DFT results

GFN1-xTB (tight binding) run on Al5P4Bi [I-4, #82] (remark: without LO-TO splitting) finished: top zone-centre optical mode = 340 cm-1
PBE run on YNb [Cm], -1% uniaxial strain along [100] finished: longest Nb–neighbour distance in the first coordination sphere = 3.361 Å, mean transverse normal strain = 0.429 %
PBE run on copper cadmium tin telluride (Cu2CdSnTe4) [I-42m, #121] finished: lattice parameter a = 6.322 Å, cell length c = 12.49 Å, ρ = 5.780 g/cm^3, ⟨dNN⟩ = 2.670 Å; vs observed: a = 6.198, c = 12.256 Å (stannite, 300 K), density 6.1318 g/cm³ (tetragonal, calculated from lattice parameters, X-ray diffraction)
revPBE run on HfSiO4 [Cmmm, #65] finished: mean atomic volume = 10.6 Å³ per atom; vs observed: HfSiO4 (I41/amd): volume 10.73 Å³/atom (diffraction)
PBEsol run on Cu2CdSiSe4 [I-4], -1.2% biaxial strain in the (001) plane finished: electron band mass = 0.06 m₀
PBE+D3(BJ) run on ordered In0.75Ga0.25Se0.625S0.375 [Pm, #6], -2.4% biaxial strain in the (001) plane finished: lattice parameter a = 6.604 Å, length of lattice vector b = 3.802 Å, cell length c = 16.68 Å, ρ = 5.231 g/cm^3, ⟨dNN⟩ = 2.499 Å, shortest bond length from In to its first coordination sphere = 2.497 Å
RPBE run on cubic PbZrO3 [Pm-3m, #221] finished: electron band mass = 0.28 m₀
PBEsol run on B2 CoFe [Pm-3m, #221], -1% uniaxial strain along [110] finished: mean density of states in a window of roughly ±0.2 eV centred on EF = 0.735 states/eV per atom, Fermi velocity averaged over the Fermi surface = 3.397 10⁵ m/s, spin polarisation in the vicinity of the Fermi level = -61.46 %, largest on-site spin moment = 2.703 μB, elastic strain energy = 1.130 meV per atom, uniaxial stress (tension positive) = -2.584 GPa; vs observed: unstrained CoFe (ordered CsCl type, Pm-3m): ordered moment 3.05 μB (for Fe, approximate)
PBEsol run on lead tin oxide (PbSn3O4), freestanding sheet, +1.2% uniaxial strain along a shortest lattice vector finished: elastic strain energy = 0.195 meV per atom, in-plane uniaxial stress (+ tensile, − compressive) = 0.193 N/m
HSE06@PBE run on MgZn2O3 [Imm2] finished: calculated E_gap = 3.38 eV; vs observed: MgZn2O3 (alloy, P63mc): band gap 3.99 eV (film, optical transmission)
LDA run on ordered InAs0.5Sb0.5 [C222, #21], -1.5% uniaxial strain along [100], other dimensions held finished: mean density of states in a window of roughly ±0.2 eV centred on EF = 0.386 states/eV per atom, elastic strain energy = 1.555 meV per atom, uniaxial stress (tension positive) = -1.471 GPa
PBE+U run on Bi2MnO2F5 [P-1, #2] finished: mean atomic volume = 13.7 Å³ per atom
EAM (force field) run on face-centered cubic Al finished: compression modulus = 79 GPa; vs observed: bulk modulus 70 GPa (typical value)
PBEsol run on AgCrP2Se6, freestanding sheet, +3.6% uniaxial strain in its plane, at right angles to a shortest lattice vector, other dimensions held finished: conduction band minimum below the vacuum level = 4.61 eV
PBE+U run on LaCrO3 [Pnma], spins alternating (110) planes finished: net magnetization = 0.00 Bohr magnetons per atom
MS2 run on SnSi3 [P-4m2], +5.4% shear strain between [100] and [001] finished: calculated direct band gap = 0.831 eV